First-principles data

When BaCaTe2 (space group P4/mmm) is calculated with PBEsol+D3, the computed energy gap is 1.7 eV.

We ran HSE06 on rock-salt AlN (under biaxial strain of -3.6% in the (001) plane) and found that its computed energy gap is 6.0 eV. In the lab, unstrained AlN (2H, P63mc) shows a band gap of 6.2 eV (300 K).

We ran TASK on CsSnH (space group Ama2) (+2.25% [010]/[100] shear strain) and found that its computed energy gap is 1.4 eV.

When gray Se (under biaxial strain of +0.8% in the (11-20) plane) is calculated with LDA, the computed energy gap is 0.7 eV. Experiment gives unstrained Se (P3121) a band gap of 1.8 eV (0 K).

We ran revTPSS on Zr4GaO2S (space group P-6m2) and found that its computed energy gap is 0.0 eV.

We ran TPSS on CaAg2In (space group Fm-3m) and found that its computed energy gap is 0.0 eV.

When Ba4O3F2 (space group C2/m) is calculated with PBEsol, the computed energy gap is 2.8 eV.

When ScKTe2 (space group R3m) is calculated with evGW0@r2SCAN, the computed energy gap is 2.6 eV.

When r-BN (-1.5% strain applied along the [11-20] axis) is calculated with LDA, the computed energy gap is 3.9 eV. In the lab, unstrained BN (3-layer polytype, R3m) shows an optical gap of 5.95 eV (8 K, micro-photoluminescence).

When NaCl-type ZnS is calculated with HSE06 (remark: doubtful), the computed energy gap is 0.7 eV. Experiment gives ZnS (sphalerite, F-43m) a band gap of 3.6 eV (at Γ).

We ran B1WC on B2BrI5 (space group Pm) and found that its computed energy gap is 3.8 eV.

We ran LDA on Pt2AuLi3 (space group P4/mmm) (at 3 GPa) and found that its computed energy gap is 0.0 eV.

We ran HSE06 on Cd3ZnS4 (space group R3m) and found that its computed energy gap is 2.2 eV.

We ran r²SCAN on Cd2HgSTe2 (space group I-4m2) and found that its computed energy gap is 0.4 eV.

We ran SCAN on B2 CoFe (space group Pm-3m) and found that its computed energy gap is 0.0 eV. In the lab, CoFe (phase not stated) shows a band gap of 0 eV (metallic, no gap).

When CuAgGa2Br8 (space group C2) is calculated with r2SCAN+D4, the computed energy gap is 2.1 eV.

We ran HSE03 on AgCoZnGa (space group F-43m) and found that its computed energy gap is 0.0 eV.

We ran PBEsol on ZnCd3SSe2Te (space group Cm) and found that its computed energy gap is 0.4 eV.

When Na2BaSnCl6 (space group R3) is calculated with r2SCAN+rVV10, the computed energy gap is 3.9 eV.

We ran HSE06 on Cu2PdZn3 (space group P4/mmm) and found that its computed energy gap is 0.0 eV.

When GaAlN2 (space group R3m) (-1% biaxial strain in the (10-10) plane) is calculated with RS-DDH+SOC, the computed energy gap is 4.4 eV.

When Ru2TaNbN4 (space group P3m1) is calculated with optB88-vdW, the computed energy gap is 0.0 eV.

When SrAuZn2Sn (space group I4mm) is calculated with HISS, the computed energy gap is 0.0 eV.

When LaAu2Ge2 (space group I4/mmm) is calculated with HSEsol, the computed energy gap is 0.0 eV.